{"compound": "CaBe(CO3)2", "space_group": "#122", "method": "DFT-HSE06", "formation energy per atom [eV per atom]": -2.16}
{"compound": "Nd2BC", "space_group": "#12", "method": "r²SCAN+rVV10", "formation energy per atom [eV per atom]": -0.41}
{"compound": "PdPb5Bi4", "space_group": "#87", "method": "DFT-PBE", "formation energy per atom [eV per atom]": -0.04}
{"compound": "K2Ge4Se9", "space_group": "#1", "method": "DFT-r2SCAN", "formation energy per atom [eV per atom]": -0.57}
{"compound": "SrSn2Sb2", "space_group": "#166", "method": "DFT-r2SCAN", "formation energy per atom [eV per atom]": -0.50}
{"compound": "CaAuSi", "space_group": "P-6m2", "system": "no spin", "method": "DFT-r2SCAN", "formation energy per atom [eV per atom]": -0.71}
{"compound": "ScFe6Ga6", "space_group": "#191", "method": "DFT-r2SCAN", "formation energy per atom [eV per atom]": -0.26}
{"compound": "Hg2Cl", "space_group": "#139", "method": "r²SCAN+rVV10", "formation energy per atom [eV per atom]": -0.46}
{"compound": "PdCuSn", "space_group": "#189", "method": "DFT-r2SCAN", "formation energy per atom [eV per atom]": -0.13}
{"compound": "HfTiO4", "space_group": "P2/c", "method": "r²SCANh", "formation energy per atom [eV per atom]": -3.58, "lab value": "HfTiO4 (orthorhombic alpha-PbO2 type, disordered, Pbcn): formation enthalpy -2034 kJ/mol (powder, 298 K, oxide-melt solution calorimetry with tabulated oxide enthalpies)"}
{"compound": "LiTl2AlF6", "space_group": "#225", "method": "DFT-r2SCAN", "formation energy per atom [eV per atom]": -2.97}
{"compound": "Mg2BeP2", "space_group": "#142", "method": "DFT-r2SCAN", "formation energy per atom [eV per atom]": -0.58}
{"compound": "MnPt6In", "space_group": "#225", "method": "DFT-r2SCAN", "formation energy per atom [eV per atom]": -0.45}
{"compound": "TiFeAs", "space_group": "#139", "method": "DFT-r2SCAN", "formation energy per atom [eV per atom]": -0.70}
{"compound": "ordered K1.5Li0.5CrO4", "space_group": "#164", "method": "DFT-r2SCAN", "formation energy per atom [eV per atom]": -2.14}
{"compound": "Tm2Te3", "space_group": "R-3m", "system": "no spin", "method": "r²SCAN+rVV10", "formation energy per atom [eV per atom]": -1.56}
{"compound": "FeNbO3", "space_group": "Pnma", "method": "r²SCAN+U", "formation energy per atom [eV per atom]": -2.22}
{"compound": "BaCu2O4", "space_group": "#88", "method": "DFT-PBE", "formation energy per atom [eV per atom]": -1.22}
{"compound": "chalcopyrite MnGeP2", "method": "DFT-r2SCAN", "formation energy per atom [eV per atom]": -0.27}
{"compound": "YInS2", "space_group": "#166", "method": "r²SCAN+rVV10", "formation energy per atom [eV per atom]": -1.63}
{"compound": "CaNi2CuIn2", "space_group": "#191", "method": "DFT-r2SCAN", "formation energy per atom [eV per atom]": -0.23}
{"compound": "MgVCo2", "space_group": "#225", "method": "DFT-r2SCAN", "formation energy per atom [eV per atom]": 0.03}
{"compound": "NaBiTi2O6", "space_group": "#107", "method": "DFT-r2SCAN", "formation energy per atom [eV per atom]": -2.65}
{"compound": "defect chalcopyrite CdIn2Se4", "method": "r²SCAN+rVV10", "formation energy per atom [eV per atom]": -0.71}
{"compound": "BaYCuCoO5", "space_group": "#99", "method": "DFT-r2SCAN", "formation energy per atom [eV per atom]": -2.29}
{"compound": "CsEuF3", "space_group": "Pm-3m", "method": "DFT-r2SCAN", "formation energy per atom [eV per atom]": -3.58}
{"compound": "LiCrGe2O6", "space_group": "C2/c", "method": "r²SCAN+U", "formation energy per atom [eV per atom]": -2.10}
{"compound": "U3Ni3Sb4", "space_group": "#220", "method": "r²SCAN+rVV10", "formation energy per atom [eV per atom]": -0.63}
{"compound": "LuTaFe4", "space_group": "#216", "method": "DFT-r2SCAN", "formation energy per atom [eV per atom]": -0.06}
{"compound": "ordered Na0.5Li0.5VO2", "space_group": "#8", "method": "r²SCAN+U", "formation energy per atom [eV per atom]": -2.37}
{"compound": "Hf2TcOs", "space_group": "Fm-3m", "method": "DFT-PBEsol", "formation energy per atom [eV per atom]": -0.57}
{"compound": "U8O19", "space_group": "#193", "method": "r²SCAN+U", "formation energy per atom [eV per atom]": -3.51}